Computed values

[rVV10] CoAgPtNiAl4 (Pmmm), (1+1) SL: formation energy = -0.52 eV per atom
[MACE-MPA-0 (machine-learned potential)] Sr2Sb2O4BrCl (Pm), (1+1) SL: formation energy = -2.19 eV per atom
[DFT-r2SCAN] ZrGe2 (zirconium germanide) (Cmcm): formation energy = -0.63 eV per atom
[DFT-r2SCAN] Ti2Pd3Pt3 intermetallic (R-3m), (1+1) SL: formation energy = -0.82 eV per atom
[r2SCAN-L] MoWSiGe3 (Cm), (2+2) SL: formation energy = 0.01 eV per atom
[DFT-r2SCAN] GdInO3 (gadolinium indium oxide) (P3m1), (1+1) SL: formation energy = -2.69 eV per atom
[MACE-MPA-0 (machine-learned potential)] FePt4Pd3 (I4/mmm): formation energy = -0.13 eV per atom
[SCAN+rVV10] Sr3MgSe2S2 (P4mm), (2+2) SL (remark: doubtful: it includes the strain energy of another functional's geometry): formation energy = -2.10 eV per atom
[DFT-r2SCAN] MnCu4ZnGa2 intermetallic (P4/mmm) (remark: doubtful: it includes the strain energy of another functional's geometry): formation energy = -0.10 eV per atom
[mBEEF] IrSn2 intermetallic (Fm-3m): formation energy = -0.37 eV per atom
[PET-MAD-S 1.6+D3(BJ) (machine-learned potential)] Ca2CdZnS4 (calcium cadmium zinc sulfide) (Pmm2): formation energy = -1.53 eV per atom
[DFT-HSE06] HfRh intermetallic (Pm-3m) (remark: doubtful: it includes the strain energy of another functional's geometry): formation energy = -1.02 eV per atom [lab value: formation enthalpy -191.6 kJ/mol (experimental value quoted from Topor and Kleppa)]
[DFT-HSE06] cubic V3Si: formation energy = -0.56 eV per atom [lab value: formation enthalpy -0.39 eV/atom (298 K)]
[DFT-PBEsol] ordered MoAs0.5P0.5 (Pmm2), (1+1) SL: formation energy = -0.52 eV per atom
[RPA@r2SCAN] Cr2NiB2 (chromium nickel boride) (Immm): formation energy = -0.35 eV per atom
[DFT-HSE06] BaMg2Sb2 (barium magnesium antimonide) (I4/mmm): formation energy = -0.88 eV per atom
[r2SCAN+SOC] beta-MoGe2 (I4/mmm): formation energy = -0.10 eV per atom
[DFT-r2SCAN] TiFe2Al intermetallic (Fm-3m): formation energy = -0.28 eV per atom
[TM] TaSi2 (tantalum silicide) (Pnma) (remark: doubtful: it includes the strain energy of another functional's geometry): formation energy = -0.53 eV per atom [lab value: TaSi2 (P6222): formation enthalpy -119 kJ/mol (298 K)]
[DFT-r2SCAN] Ba2Sr2SbBiO (I4mm), 1 + 1 superlattice: formation energy = -1.70 eV per atom
[DFT-PBEsol] LaCuZn2Si (lanthanum copper zinc silicide) (Imm2): formation energy = -0.45 eV per atom
[DFT-HSE06] Ge2AsP (Amm2), 3 + 3 superlattice (remark: doubtful: it includes the strain energy of another functional's geometry): formation energy = 0.10 eV per atom
[BEEF-vdW] Sr2Mg4CuAu intermetallic (Amm2), (1+1) SL (remark: doubtful: it includes the strain energy of another functional's geometry): formation energy = -0.29 eV per atom
[DFT (LDA)] SrO4 (strontium oxide) (P2/m) (remark: doubtful: it includes the strain energy of another functional's geometry): formation energy = -1.40 eV per atom